Formula & Symmetry & Case & Theory & Remark & V/N [Å³ per atom] & observed \\
\hline
Mn2Ga2Si & P-3m1, No. 164 & - & r²SCAN & doubtful & 15 & - \\
sodium yttrium oxide & P63/mmc, No. 194 & at p = 10 GPa & LDA & - & 12 & NaYO2 (C2/c) at ambient pressure: volume = 13.62 Å³/atom (diffraction) \\
W3Ta2TiAl2 & Pm, No. 6 & - & optPBE-vdW & - & 16 & - \\
Pt5Ag & P4/mmm, No. 123 & biaxially strained by +1.6% in the (100) plane & HSE06 & - & 16 & - \\
YCu2Si2 & I4/mmm, No. 139 & at p = 16 GPa & MACE-MPA-0 (machine-learned potential) & - & 14 & - \\
AgCuS & Cmcm & -3% biaxial strain in the (001) plane & SevenNet-0 (machine-learned potential) & - & 19 & unstrained AgCuS (Cmcm): volume = 18.00 Å³/atom (diffraction) \\
AgGaTe2 & I-42d & -1% uniaxial strain along [110] & HSE06 & - & 31 & unstrained AgGaTe2 (I-42d): volume = 29.51 Å³/atom (diffraction) \\
ScFeMo4 & C2/m, No. 12 & - & PET-OMat-S (machine-learned potential) & - & 16 & - \\
Sc2GaSb & Cmcm, No. 63 & - & r2SCAN+SOC & - & 23 & - \\
Li4CoN2 & Immm, No. 71 & - & PET-OMat-S (machine-learned potential) & - & 12 & - \\
ScAuAg & I4mm, No. 107 & - & TM & - & 18 & - \\
Ca2C & Fm-3m & - & r²SCAN & - & 20 & - \\
Hf4IrZn3 & Pmmm, No. 47 & - & PET-MAD-S 1.6 (machine-learned potential) & - & 18 & - \\
zirconium monosulfide & P-62m, No. 189 & - & MS0 & - & 20 & ZrS (P4/nmm): volume = 19.88 Å³/atom (diffraction) \\
Ag4Cu3 & I4/mmm & - & r²SCAN & - & 15 & - \\
Hf8Co & I4/mmm, No. 139 & - & PET-OMat-S (machine-learned potential) & - & 21 & - \\
C18H10S2 & P21/c & - & HSE06+D3(BJ) & - & 10 & volume = 10.55 Å³/atom (120 K, diffraction) \\
Cr4AgZnS8 & F-43m, No. 216 & - & PET-OMat-S (machine-learned potential) & - & 18 & - \\
BeHg3S4 & P-43m & - & LDA & - & 21 & - \\
Ba2AgSbO6 & I4/m, No. 87 & -2.4% [001] uniaxial strain & HSE06 & - & 14 & - \\
V6WRu & P4/mmm & - & PBEsol & - & 13 & - \\
LaAg5 & F-43m, No. 216 & - & HSE06 & - & 21 & - \\
TeS & P1, No. 1 & at p = 0.5 GPa & r²SCAN & doubtful: it relaxed to a cell whose proportions differ from the given one's by over 8% & 29 & - \\
Ag2InGaGeO6 & C2, No. 5 & - & r²SCAN & - & 14 & - \\